DFT results

## AuPd (R-3m)
LDA results
V/N: 15.4 Å^3/atom

## FeGaI6 (Cm)
r²SCAN+D3(BJ) results
V/N: 43.5 Å^3/atom

## RhMn3 (P-4m2)
r²SCAN results
V/N: 14.2 Å^3/atom

## AlCd2CuTe4 (I-42m)
MACE-MPA-0+D3(BJ) (machine-learned potential) results
V/N: 31.0 Å^3/atom

## C2H2Cl4 (P2_1/c), P = 1 GPa
rVV10 results
V/N: 16.3 Å^3/atom

## stannite SnMnCu2S4, uniaxial strain ε = -1% along [001]
MACE-MPA-0 (machine-learned potential) results
V/N: 20.6 Å^3/atom

## Ti4Au3 (I4/mmm)
MACE-MPA-0 (machine-learned potential) results
V/N: 17.0 Å^3/atom

## Bi2SnHf6 (P-62m)
HISS results
V/N: 22.6 Å^3/atom

## Pb2AuPt (P-3m1)
LDA results
V/N: 23.1 Å^3/atom

## HgPt5Pd2 (I4/mmm)
LDA+SOC results
V/N: 15.0 Å^3/atom

## CrRh3 (Pm-3m), +1% biaxial strain in the (001) plane
MACE-MPA-0 (machine-learned potential) results
V/N: 14.0 Å^3/atom

## Ni5Co (C2/m), +2% (001) biaxial strain
MEAM (force field) results
V/N: 11.3 Å^3/atom

## Mg2Cd3Se5 (I-4m2)
PBEsol results
V/N: 27.3 Å^3/atom

## ZrAu3NaTe4 (P-42m), -1.2% (100) biaxial strain
r²SCAN+SOC results
V/N: 30.1 Å^3/atom

## Mg3Hg2Se5 (I-4m2)
PBEsol results
V/N: 27.3 Å^3/atom

## Al4Pt9Pd3 (Amm2)
SevenNet-l3i5 (machine-learned potential) results
V/N: 15.1 Å^3/atom

## NiB (Cmcm)
PET-MAD-S 1.6 (machine-learned potential) results
V/N: 7.9 Å^3/atom
lab value: volume 8.02 Å³/atom (diffraction)

## EuHCl (P4/nmm), uniaxial strain ε = +0.5% along [110]
PBEsol results
V/N: 17.4 Å^3/atom

## NiCuDyGe2 (I-4m2), uniaxial strain ε = -4.5% along [100]
MACE-MPA-0 (machine-learned potential) results
V/N: 16.3 Å^3/atom

## SrCu2SiS4 (I-4)
r²SCAN results
V/N: 21.2 Å^3/atom

## BiScCa2O6 (R-3)
r²SCAN results
V/N: 13.3 Å^3/atom

## NiCo3 (I4/mmm), uniaxial strain ε = +2% along [110]
SevenNet-0 (machine-learned potential) results
V/N: 11.0 Å^3/atom

## C4H5N3O2 (P1), at 4 GPa
rVV10 results
V/N: 8.0 Å^3/atom
lab value: C4H5N3O2 (P1) at ambient pressure: volume 9.69 Å³/atom (105 K, diffraction)

## VTiN2 (C2/m), uniaxial strain ε = +1.5% along [001]
r²SCAN results
V/N: 9.2 Å^3/atom